Q: What does CHGNet 0.3.0 (machine-learned potential) give for SbIn2Bi3 (P-6m2, No. 187)?
A: The volume is 33.5 Å^3/atom.

Q: What does PBE give for Pb2ZrTiO6 (Pmm2, No. 25) ([001] axis strained by +2%, remaining dimensions unchanged) (remark: doubtful)?
A: The orientationally averaged effective hole mass (harmonic average) is 0.599 m0.

Q: What does PBEsol give for Al?
A: The DOS within ~0.2 eV of EF is 0.390 states/eV per atom, the Fermi velocity averaged over the Fermi surface is 15.02 10⁵ m/s, the polarization-averaged intraband plasma energy is 12.48 eV and the direction-averaged resistivity scaling figure of merit (ρ0λ) is 5.002 10⁻¹⁶ Ω m².
In experiments on Al (Fm-3m), the plasma energy is 12.5 eV (by fitting optical data) and the product of resistivity and mean free path is 7.6 10⁻¹⁶ Ω m² (single crystal, by Fuchs' model, residual resistivity against thickness).

Task: estimate the HSE03 result for cubic GeTe.
Answer: calculated smallest valence-to-conduction band gap at the same k-point 0.267 eV

Q: What does PBE+D3(BJ) give for HfZrSnS6 (P3m1, No. 156) ((0001) plane strained biaxially by -2%)?
A: The total energy per atom referenced to zero strain is 9.801 meV/atom and the average in-plane normal stress (+ tensile, − compressive) is -3.518 GPa.

Task: estimate the PBEsol result for Eu2GaAl3 (R-3m, No. 166).
Answer: largest atomic spin magnetic moment 6.527 μ_B

Task: estimate the PBEsol result for Ba2ZrNbO6 (P4/mmm) (-0.8% biaxial strain in the (100) plane).
Answer: DOS within ~0.2 eV of EF 0.209 states/eV per atom, total energy per atom referenced to zero strain 2.365 meV/atom and average in-plane normal stress (+ tensile, − compressive) -3.109 GPa

Task: estimate the PBE result for Ti3NbO8 (P-4m2, No. 115) (remark: doubtful: it includes the strain energy of another functional's geometry).
Answer: ΔHf -2.96 eV/atom

Q: What does PBE give for HfTa3O8 (P4/mmm, No. 123) (remark: without LO-TO splitting)?
A: The maximum zone-center phonon frequency (no LO-TO splitting) is 634 cm-1.

Q: What does PBE+D3(BJ) give for WNbS3Te (P-6m2)?
A: The volume is 19.3 Å^3/atom.

Q: What does GFN1-xTB (tight binding) give for GaAl2P3 (Cmc21, No. 36) (Cmc21-ordered, unlike-pair fraction 33%)?
A: The energy difference ΔE with respect to the Cm ordered configuration is 5.997 meV/atom.

Task: estimate the PBEsol result for CoPd (R-3m).
Answer: volume 12.7 Å^3/atom

Task: estimate the SevenNet-l3i5 (machine-learned potential) result for HfTi4V2N7 (R3m).
Answer: ΔHf -1.55 eV/atom

Q: What does PBE give for Zr2Rh2BiSb (R3m) (+1% uniaxial strain along [0001])?
A: The volume is 21.8 Å^3/atom.

Q: What does PBEsol give for B1 LaSb ((001) plane strained biaxially by +1%)?
A: The lowest zone-center optical phonon frequency (negative if imaginary) is 122.7 cm-1.

Task: estimate the PBE result for LiNbF6 (R-3, No. 148).
Answer: ΔHf -3.24 eV/atom

Task: estimate the PET-OMAD-S (machine-learned potential) result for ScInO3 (R3c, No. 161) ((0001) plane strained biaxially by -3%).
Answer: lowest zone-center optical phonon frequency (negative if imaginary) 142.0 cm-1

Task: estimate the PBEsol result for AgLuO2 (R-3m, No. 166).
Answer: orientationally averaged effective hole mass (harmonic average) 1.142 m0

Q: What does WC give for NiO (R-3m)?
A: The average electron effective mass is 0.94 m0.

Task: estimate the PBE result for InAgTi2O6 (I-42m, No. 121).
Answer: calculated smallest valence-to-conduction band gap at the same k-point 1.380 eV

Q: What does GFN1-xTB (tight binding) give for PbGe9 (Imm2, No. 44) (uniaxial strain ∥ [100]: -3%)?
A: The DOS within ~0.2 eV of EF is 0.070 states/eV per atom, the total energy per atom referenced to zero strain is 5.739 meV/atom and the uniaxial stress (tension positive) is -2.377 GPa.

Q: What does PBE give for WGeSi (Pm, No. 6) ((001) plane strained biaxially by -1%)?
A: The DOS within ~0.4 eV of EF is 0.202 states/eV per atom, the total energy per atom referenced to zero strain is 4.592 meV/atom and the average in-plane normal stress (+ tensile, − compressive) is -4.993 GPa.

Q: What does optB88-vdW give for AlTaO4 (Cmmm, No. 65) (+3.6% shear, axes [100] and [001])?
A: The calculated bandgap is 1.91 eV.

Q: What does HSE06 give for HfVTiO6 (P3m1, No. 156) (at 10 GPa)?
A: The calculated bandgap is 0.00 eV.